First-principles data

* FeCo4Ni7 (space group P-1): DFT-LDA magnetic moment 1.1 Bohr magnetons per atom
* Ba2CoWO6 (space group Fm-3m): HSE03 magnetic moment 0.3 Bohr magnetons per atom; vs experiment: saturation moment per atom = 0.21 μB (in a saturating field, 1.6 K, pulsed-field magnetization)
* WCr2(001) surface (space group I4/mmm), 8.8 Å slab: SCAN+rVV10 magnetic moment 0.9 Bohr magnetons per atom
* SrCuFeCoF8 (space group Cmm2): TM magnetic moment 0.7 Bohr magnetons per atom